| compound | symmetry | case | lab value | method | length of lattice vector a [angstrom] | b-axis length [angstrom] | lattice parameter c [angstrom] | density [g/cm^3] | average distance from each atom to its closest neighbor [angstrom] | min. O–1NN distance [angstrom] |
|---|---|---|---|---|---|---|---|---|---|---|
| monoclinic tungsten(VI) oxide | P21/c | +4.5% biaxial strain in the (001) plane | WO3 (monoclinic, P21/c): a = 7.297, b = 7.528, c = 7.68 Å (powder, P21/n setting, XRD Rietveld refinement, on the paper's own axes); unstrained WO3 (monoclinic, P21/c): density 7.2 g/cm³ | PBE | 8.090 | 7.893 | 7.485 | 6.444 | 1.813 | 1.775 |